β-Mg₂V₂O₇, -1% strain applied along the [010] axis / r2SCAN meta-GGA / mean atomic volume: 12.0 Å³/atom; vs experiment: unstrained Mg2V2O7 (P-1): volume 12.13 Å³/atom (diffraction)
kyanite (Al₂SiO₅), -1.2% biaxial strain parallel to (100) / HSE06 hybrid DFT / calculated smallest valence-to-conduction band gap at the same k-point: 8.029 eV; vs experiment: unstrained Al2SiO5 (kyanite, P-1): band gap 9.4 eV (300 K, normal-incidence specular reflectance)
rutile RuO₂ / MACE-MPA-0 (machine-learned potential) / elastic modulus C44: 82.88 GPa / ν_VRH: 0.358
MnAl6Sn2 [P-62m] / r2SCAN meta-GGA / net magnetization: 0.08 μB per atom
MnPt₇ [R-3m] / WC / net magnetization: 0.00 μB per atom
GaS [R-3m], at 2 gigapascals / rev-vdW-DF2 / harmonic mean of the directional hole effective masses: 0.332 m_e
NaCoRhF6 [P312], on the lattice of AgCoRhF6 / HSE06 hybrid DFT / net magnetization: 0.33 μB per atom
Y₃Al [Pm-3m] / optB86b-vdW+U+SOC / density of states N(E) averaged over approximately E_F ± 0.4 eV: 1.084 states/eV per atom
HgAlGaSe2Te2 [C2] / DFT (PBEsol) / harmonic mean of the directional hole effective masses: 0.216 m_e
Mo₂CoNi₂Si₄ [P3m1] / vdW-DF-cx / density of states N(E) averaged over approximately E_F ± 0.2 eV: 0.458 states/eV per atom
La₃In₃ZrTe₈ [R-3m] / PET-OMAD-S (machine-learned potential) / elastic modulus C44: 23.45 GPa / ν_VRH: 0.268 / longitudinal acoustic velocity (polycrystalline average): 2.651 km s⁻¹ / v_t (polycrystal): 1.492 km s⁻¹ / Debye temperature from elastic constants: 150.6 K
Hf2MnPt9 [P4/mmm], spins ferromagnetic / AM05 / density of states N(E) averaged over approximately E_F ± 0.4 eV: 0.520 states/eV per atom / degree of spin polarisation around E_F: 22.84 % / maximum site-projected spin moment: 3.837 μ_B